Computed values

At the BLYP level, CaY2CrO6 (R-3, no. 148) (under biaxial strain of -2% in the (0001) plane) shows a density of states within about 0.2 eV of the Fermi level of 0.563 states/eV per atom, a spin polarisation near the Fermi level of 100 % and a largest spin moment on one atom of 1.867 μB. According to r2SCAN+SOC, bcc Ti has a volume of 17 Å³ per atom. As measured, it has a volume of 17.68 Å³/atom (298 K, diffraction). At the BLYP level, AlN (P63/mmc, no. 194) shows a shear modulus (Hill average) of 152.8 GPa, a Young's modulus (Hill average) of 371.7 GPa and an energy relative to the wurtzite structure of 466.7 meV/atom. As measured, AlN (P63mc) has a shear modulus of 130 GPa (polycrystal, ultrasonic) and a Young's modulus of 330 GPa (commercial ceramic). According to LDA, Nb4CN3 (Cm) has a volume of 11 Å³ per atom. According to LDA+U, an isolated sheet of MnI2 has a largest spin moment on one atom of 4.554 μB. At the GGA-PBEsol level, an isolated sheet of ordered MnSe0.5Te0.5 shows a density of states within about 0.2 eV of the Fermi level of 0.566 states/eV per atom, a spin polarisation near the Fermi level of 43.67 % and a largest spin moment on one atom of 1.478 μB. According to r²SCAN, SnO2 (P6222) has a calculated band gap of 2.6 eV. Experimentally, SnO2 (rutile, P42/mnm) has a band gap of 3.5 eV. At the MACE-MPA-0 (machine-learned potential) level, ZrTiCN (P4/mmm, no. 123) shows a volume of 11 Å³ per atom. At the rev-vdW-DF2 level, Sn2PtS5Se (P3m1, no. 156) shows a formation energy of -0.5 eV per atom. According to GGA-PBE, CdNiS2 (Fd-3m, no. 227) has a calculated band gap of 0.0 eV. At the GGA-PBE level, ordered Hf0.25Ti0.75N (C2/m, no. 12) (under biaxial strain of +1.2% in the (100) plane) shows a volume of 10 Å³ per atom. At the GGA-PBEsol level, bcc Cs shows a density of states within about 0.2 eV of the Fermi level of 1.266 states/eV per atom and a mean Fermi velocity of 5.360 10⁵ m/s. According to GGA-PBEsol, Pb2ZrTiO6 (P4mm) has a calculated smallest direct gap of 2.823 eV. According to GGA-PBEsol, Rh2O3(II)-type In2O3 (uniaxial strain ∥ [001]: -2.4%) (remark: doubtful) has a hole mass (harmonic mean over directions) of 2.750 m_e. At the GGA-PBE level, Ta2O5 (Cmmm, no. 65) (remark: doubtful: it includes the strain energy of another functional's geometry) shows a formation energy of -2.8 eV per atom. Experimentally, Ta2O5 (phase not stated) has a formation enthalpy of -488.8 kcal/mol, or -3.028 eV/atom (298 K, combustion calorimetry). According to GGA-PBEsol, Zn2Ga3AlO8 (R-3m, no. 166) (under biaxial strain of +0.75% in the (0001) plane) has an energy relative to the unstrained cell of 1.245 meV/atom and a mean in-plane stress, positive in tension of 2.877 GPa. According to SevenNet-0 (machine-learned potential), Ni2CoPd (P-6m2, no. 187) has a bulk modulus of 195 GPa. At the GGA-PBEsol level, Ti2CuAl (Pmmm, no. 47) (+4.5% [001]/[100] shear strain) shows a calculated band gap of 0.0 eV. According to MACE-MPA-0 (machine-learned potential), SnSiGe2 (P-4m2) has an elastic constant C44 of 27.75 GPa, a Poisson's ratio (Hill average) of 0.321, a Vickers hardness (empirical estimate) of 3.499 GPa, a longitudinal speed of sound in a polycrystal of 4.253 km/s, a transverse speed of sound in a polycrystal of 2.186 km/s and an elastic Debye temperature of 249.2 K. According to HSE06@PBE, MgCd7S6Se2 (P3m1, no. 156) has a calculated band gap of 1.6 eV. At the LDA level, ScPbPI2 (P-6m2) (remark: doubtful: it includes the strain energy of another functional's geometry) shows a formation energy of -0.6 eV per atom. According to GGA-PBE, Nb2CN (Imm2, no. 44) ((010) in-plane biaxial strain of +3%, no out-of-plane cell relaxation) has a mean distance to the nearest neighbour of 2.265 Å, a shortest distance from C to its first shell of neighbours of 2.276 Å and a longest distance from C to its first shell of neighbours of 2.319 Å. At the RPBE level, CaCdSn2 (P4/mmm) (+2.4% biaxial strain in the (001) plane) shows a density of states within about 0.2 eV of the Fermi level of 0.416 states/eV per atom. At the GGA-PBEsol level, MoGeC2 (P3m1) (+1.5% uniaxial strain along [0001]) shows a mean transverse strain of -0.429 %. At the SevenNet-l3i5 (machine-learned potential) level, TeSiO4 (Cmmm, no. 65) shows a volume of 11 Å³ per atom. According to GFN1-xTB (tight binding), NbSi3CGe3 (R3m, no. 160) has a bulk modulus of 44 GPa. According to GGA-PBE, Pb2TiRuO6 (I4/m, no. 87) has a volume of 13 Å³ per atom. According to GGA-PBEsol, RuPtAgAl (F-43m) has a volume of 15 Å³ per atom. At the PET-OMat-S (machine-learned potential) level, AlSbO4 (P3121) (at 1.5 GPa) shows a volume of 15 Å³ per atom. At the HSEsol level, TiO2 (P3121, no. 152) (uniaxial ε_[1-100] = +1.6%, ε_⊥ = 0) shows a calculated smallest direct gap of 4.945 eV. In experiments on unstrained TiO2 (anatase, I41/amd), the smallest direct gap is 3.5 eV. According to SevenNet-0 (machine-learned potential), TiCoAl2 (I4/mmm, no. 139) has a volume of 14 Å³ per atom. At the GFN1-xTB (tight binding) level, ordered CuBr0.5I0.5 (Pmc21, no. 26) shows a hole mass (harmonic mean over directions) of 1.508 m_e, a shear modulus (Hill average) of 14.27 GPa and a Young's modulus (Hill average) of 39.17 GPa.